First-principles data

formula & symmetry & system & method & remark & result & experimental value \\
\hline
Zn$_2$Al & P$\bar{3}$m1 & - & DFT (r2SCAN) & - & atomic volume 14.9 Å³/atom & - \\
skutterudite CoAs$_3$ & - & - & DFT (r2SCAN) & - & calculated density 6.83 g cm⁻³; energy relative to the most stable decomposition products -77 meV per atom; cohesive energy per atom 3.62 eV/atom & density 6.5 g/cm³ (cubic) \\
NbVF6 & Fm-3m & - & r2SCAN+U & - & total magnetic moment per atom 0.00 μB/atom & - \\
KSH & P21/m & - & DD-RSH-CAM & - & theoretical minimum direct energy gap less the fundamental gap with the dielectric-dependent range-separated hybrid DD-RSH-CAM 0.00 eV & - \\
V$_2$O$_5$ & I2$_1$3 & - & DFT-PBE & - & atomic volume 28.6 Å³/atom & V2O5 (Pmmn): volume 12.65 Å³/atom (diffraction) \\
Ca & P6/mmm & - & DFT (r2SCAN) & - & atomic volume 43.7 Å³/atom & Ca (Fm-3m): volume 43.93 Å³/atom (298 K, diffraction) \\
RbLiHg$_2$Br$_6$ & P1 & - & r2SCAN+rVV10 & - & ΔH$_f$ -1.06 eV/atom & - \\
MnO(OH) & P2$_1$ & - & DFT (r2SCAN) & - & theoretical direct gap E$_g$^dir 0.82 eV & - \\
La$_2$Cu$_2$Pb & P4/mbm & - & DFT-PBE & - & total magnetic moment per atom 0.00 μB/atom & - \\
LuOs2 & P63/mmc & - & DFT (r2SCAN) & - & total magnetic moment per atom 0.00 μB/atom & - \\
Cu$_2$TeS$_3$ & Cm & compare: mixture & RPBE against the same mixture & - & ΔE$_{RPBE}$ vs. competing-phase mixture -22 meV per atom & - \\
Li2InGaS4 & Pc & - & r2SCAN+rVV10 & - & total magnetic moment per atom 0.00 μB/atom & - \\
ferroelectric KH$_2$AsO$_4$ & - & - & G0W0 from r2SCAN, before the exciton & - & theoretical G0W0 band gap without excitonic effects 7.76 eV & - \\
AlO$_2$H & R$\bar{3}$m & - & DFT-PBE & - & calculated density 3.17 g cm⁻³; cohesive energy per atom 5.24 eV/atom & AlO2H (diaspore, Pnma): density 3.4 g/cm³ (specific gravity) \\
Th$_2$Pd$_2$Sn & P4/mbm & - & DFT-PBEsol & - & total magnetic moment per atom 0.00 μB/atom & - \\
FeP$_2$O$_6$ & I$\bar{4}$2m & - & DFT (r2SCAN) & the magnetic order is undecided & largest atomic magnetic moment 3.36 μB; μ$_{0M}$ 0.29 T; magnetic energy difference ΔE = E$_{other}$ − E$_{FM}$ (lowest-energy other order) 0.0 meV per magnetic atom & - \\
NaI$_4$Br$_5$ & I$\bar{4}$ & - & DFT-PBE & - & atomic volume 69.3 Å³/atom & - \\
Rh$_4$PtGa$_{12}$ & Amm2 & - & DFT (r2SCAN) & - & total magnetic moment per atom 0.00 μB/atom & - \\
KBaSb & P-62m & - & r2SCAN+rVV10 & - & theoretical band gap 0.98 eV & - \\
Li2Ni3IrO8 & C2/m & - & r2SCAN+U & - & total magnetic moment per atom 0.07 μB/atom & - \\
Rb$_2$Ca$_9$Se$_9$ & P4/nmm & - & DFT (r2SCAN) & - & atomic volume 31.1 Å³/atom & - \\
Na$_4$HgAs$_2$ & Immm & - & DD-RSH-CAM with spin-orbit coupling & - & theoretical minimum direct energy gap less the fundamental gap with the dielectric-dependent range-separated hybrid DD-RSH-CAM 0.37 eV & - \\
Ta3Te2Cl5 & P-1 & - & hybrid DFT (HSE06) & - & theoretical direct gap E$_g$^dir 0.47 eV & - \\
HfTaCo$_2$H$_6$ & Amm2 & - & DFT (r2SCAN) & - & largest atomic magnetic moment 1.03 μB; μ$_{0M}$ 0.00 T; magnitude of the spin polarisation P at the Fermi energy 0.0 %; magnetic energy difference ΔE = E$_{other}$ − E$_{FM}$ (lowest-energy other order) -13 meV per magnetic atom & - \\
LaRh$_2$H$_4$ & I4$_1$/a & - & DFT (r2SCAN) & - & atomic volume 10.5 Å³/atom & - \\
Ni1 O4 P1 & C2/c & double counting: following, kelvin: 600 & PBEsol+DMFT at 600 K with no U on the anions & - & relative DMFT spectral weight of the magnetic ions at the poorer gap edge (taken as 0 for no gap or a gap set by a wide band) 0.0 % & - \\
RbMoRe$_2$As$_3$ & P2$_1$/m & - & r2SCAN+rVV10 & - & atomic volume 23.9 Å³/atom & - \\
Rb3Au3Sb2 & R-3m & - & HSEsol & - & total magnetic moment per atom 0.00 μB/atom & - \\
Zr$_3$Pt$_3$In$_2$Te & Imm2 & - & DFT-PBE & - & ΔH$_f$ -0.88 eV/atom & - \\
Na$_4$Al$_3$Si$_3$O$_{12}$(O$_2$) & C2 & ion: Na, by: vacancy, directions: 1 & a learned potential (on structures that it relaxed and DFT didn't) & - & MLIP energy barrier for sodium migration via the vacancy mechanism 0.59 eV & - \\
Sr$_2$ErRuO$_6$ double perovskite & - & - & DFT (r2SCAN) & - & calculated density 6.64 g cm⁻³; energy relative to the most stable decomposition products -36 meV per atom & - \\
CsAgCd$_3$Te$_4$ & C222 & - & r2SCAN+rVV10 & - & total magnetic moment per atom 0.00 μB/atom & - \\